Ag substituting for Si in TiSiO4 [P321] (1 in 6) was studied in MACE-MPA-0 (machine-learned potential), where its substitution energy equals 11.44 eV. In3Ga3TeSe5 [Pm] was studied in SevenNet-l3i5 (machine-learned potential), where its speed of sound (shear waves, polycrystal) equals 1.800 km s⁻¹ and its θD from the mean sound velocity equals 203.8 K. the Heusler MnRh2Sn (110) surface [No. 225] (slab thickness = 8.8 Å) was studied in PBEsol, where its average nearest-neighbour interatomic distance equals 2.624 Å, its geometric slab thickness excluding atomic radii equals 6.960 Å and its minimum nearest-neighbour distance equals 2.549 Å. gallium (Ga) [No. 64] was studied in PBEsol, where its cell parameter a equals 4.497 Å. As measured, Ga (Cmce) has a = 4.52 Å (A11, 293 K, on the paper's own axes). Within PBE, the Pt5NiSi3 (010) surface [No. 38] (slab thickness = 22.5 Å) (remark: doubtful: it includes the strain energy of another functional's geometry) is found to have a surface energy γ of 1.39 J/m2. The (110) surface of Ni3Sn4 [C2/m] (3.9 Å film) was studied in PBE, where its surface energy γ equals 1.00 J/m2. cadmium aluminate (CdAl2O4) [No. 63] was studied in PBEsol, where its hole effective mass (harmonic mean over directions) equals 1.465 m_0. N on the O site (next to 4 Y) in lanthanum yttrium oxide (LaYO3) [No. 164] (16.7% N doping) was studied in r2SCAN, where its total magnetic moment per cell equals 1 μB and its maximum local spin moment equals 0.510 μB. Ru on the Ni site in L12-ordered NiPt3 (1 out of 8) was studied in r2SCAN+rVV10, where its density of electronic states g(E) within roughly 0.4 eV on either side of the Fermi level equals 1.139 states/eV per atom, its DOS spin polarization near EF equals -34.43 % and its maximum local spin moment equals 1.641 μB. Ag3Ir [No. 221] was studied in PBE, where its heat of formation equals 0.41 eV per atom. the SrZnNF (100) surface [No. 129] (slab thickness = 5.5 Å) was studied in PBEsol, where its surface energy γ equals 0.83 J/m2. Within PBEsol, a neutral vacant Rh site in C15 YRh2 (supercell of 24 atoms) is found to have a density of electronic states g(E) within roughly 0.4 eV on either side of the Fermi level of 0.738 states/eV per atom. TaNbP2 [No. 187] was studied in PET-OMat-S (machine-learned potential), where its cell volume per atom equals 19.5 Å³ per atom. Si on the Ga site in GaAlP2 [No. 156] (1 out of 9) was studied in PBE, where its cell parameter a equals 3.896 Å, its length of lattice vector c equals 6.324 Å, its ⟨dNN⟩ (dopant site, 4-fold coordination) equals 2.305 Å and its per-atom volume change ΔV/V0 equals -0.390 %. the MoRuP (10-10) surface [No. 189] (slab thickness = 10.5 Å) was studied in PBE, where its surface energy γ equals 2.51 J/m2. Within PBE, Sb on the Hf site in HfSnO4 [No. 141] (1 out of 4) is found to have a computed widest band gap in the vicinity of the Fermi level of 0.662 eV and a computed HOMO-LUMO gap of 0.000 eV. Hf2Se3S3 [No. 6] was studied in HSE06@PBE, where its computed band gap Eg equals 0.65 eV. A neutral Pd vacancy in palladium (Pd) (27-atom simulation cell, with respect to the elemental phases) was studied in r2SCAN, where its ΔEf equals 1.32 eV. In the lab, Pd (fcc, Fm-3m) shows a vacancy formation energy of 1.85 eV. The (11-20) surface of MgZnTe2 [P3m1] (6.6 Å film) was studied in HSE06@PBE, where its IP equals 6.07 eV. Within LDA, the HgZnSe2 (11-20) surface [No. 160] (slab thickness = 10.4 Å) is found to have a surface energy γ of 0.35 J/m2. Within PBEsol, the L10 CoPt (110) surface [No. 123] (slab thickness = 3.8 Å) is found to have a surface energy γ of 2.54 J/m2. Within PBE0@PBE, the (11-20) surface of LiGaS2 [P3m1] (11.4 Å film) is found to have a computed band gap Eg of 3.45 eV. In the lab, bulk LiGaS2 (Pna21) shows a band gap of 3.93 eV (300 K, optical absorption). the B2 nickel monoaluminide (110) surface [No. 221] (slab thickness = 12.1 Å) was studied in PBEsol, where its average nearest-neighbour interatomic distance equals 2.446 Å, its geometric slab thickness excluding atomic radii equals 10.29 Å and its minimum nearest-neighbour distance equals 2.386 Å. Within HSE06@PBE, orthorhombic barium chloride [No. 62] is found to have a computed band gap Eg of 6.36 eV.